| Compound | Space group | Theory | Mean atomic volume [Å³/atom] | measured |
|---|---|---|---|---|
| Bi2IO4Y | P4/mmm | r2SCAN meta-GGA | 18.5 | volume = 18.14 Å³/atom (diffraction) |